First-principles data

In6Al2P7As [P3m1, no. 156]; LDA; electron effective mass: 0.08 m_0
Zn2InGaO5 [P63/mmc, no. 194]; GLLB-SC; electron effective mass: 0.26 m_0 [experiment: electron mass = 0.2 m_e (Seebeck coefficient against carrier density)]
La2ScAlO6 [I4/m, no. 87], ε_biax = +3% in the (001) plane, all other strains zero; PBEsol; electron effective mass: 0.75 m_0
chalcopyrite CuBS2, -1.2% equibiaxial strain in (001); GLLB-SC; electron effective mass: 0.44 m_0
HfO2 [P42/nmc, no. 137]; r2SCAN; electron effective mass: 0.88 m_0
In2Al2S3Se [Pm, no. 6], ε_biax = +1.5% in the (010) plane, all other strains zero; LDA; electron effective mass: 0.35 m_0
Ge2ZrTiO6 [I4mm, no. 107]; PBE; electron effective mass: 0.43 m_0
cubic perovskite TlMnF3, +2.25% strain applied along the [001] axis; PBE (remark: doubtful); electron effective mass: 0.50 m_0